Calculated properties

| crystal | symmetry | system | method | remark | result | measured |
|---|---|---|---|---|---|---|
| zinc-blende ZnS | - | - | MACE-MPA-0+D3(BJ) (machine-learned potential) | without LO-TO splitting | maximum zone-center phonon frequency (no LO-TO splitting) 272 cm⁻¹ | highest zone-centre phonon = 277 cm⁻¹ (Raman scattering at room temperature) |
| AlSb | F4̄3m, cubic | - | GGA-PBEsol | doubtful | average volume per atom 29 A^3/atom | volume = 28.86 Å³/atom (diffraction) |
| WZrN₂ | P6₃/mmc, hexagonal | - | PET-OMat-S (machine-learned potential) | - | incompressibility 294 GPa | - |
| IrCoSi2 | P21 | - | GGA-PBEsol | - | average volume per atom 12 A^3/atom | - |
| Be₅ZnO₆ | Cm, monoclinic | - | HSE06@PBE | - | theoretical lowest direct band-gap energy E_dir 6.000 eV | - |
| hexagonal WSi₂ | P6₂22, hexagonal | -4.5% biaxial strain in the (0001) plane | HSE | - | theoretical lowest direct band-gap energy E_dir 1.152 eV | - |
| CdGeO₃ | R3̄c, rhombohedral | +2% biaxial strain in the (0001) plane, other dimensions held | HSE06@PBE | - | theoretical band gap Eg 2.2 eV | - |
| Cd4S3Se | Amm2 | +3% uniaxial strain along [010] | GGA-PBE | - | largest Cd–ligand distance in the first coordination shell 2.676 angstrom; mean lateral strain ε_lat -1.052 % | - |
| FeCo₂Pt | Fm3̄m, cubic | on the lattice of FeCo2Ge | GGA-PBE | - | net spin moment 1.6 μB per atom | - |
| GeSi4C5 | I-4m2 | - | PET-MAD-S 1.6 (machine-learned potential) | - | lowest optical phonon frequency at Γ (imaginary shown as negative) 186.0 cm⁻¹ | - |
| ordered Cd₀.₅Hg₀.₅Cl₂ | - | sheet | GGA-PBE | - | electron affinity (EA) 5.1 eV | - |
| PtCoGeSi | Pmc2₁, orthorhombic | -3% uniaxial strain along [100] | revPBE | - | average DOS within approximately ±0.2 eV of the Fermi level 0.306 states/eV per atom | - |
| PbNb2O6 | R3 | +1% biaxial strain in the (0001) plane | PBE0@PBE | - | theoretical band gap Eg 5.1 eV | - |
| TiNbN₂ | C2/m, monoclinic | - | r²SCAN | - | average DOS within approximately ±0.4 eV of the Fermi level 0.405 states/eV per atom | - |
| Y₂O₃ | R3̄c, rhombohedral | - | DFT-LDA | - | average volume per atom 14 A^3/atom | Y2O3 (Ia-3): volume = 14.87 Å³/atom (diffraction) |
| BiTaS₂ | R3̄m, rhombohedral | - | PET-OMAD-S (machine-learned potential) | - | average volume per atom 19 A^3/atom | - |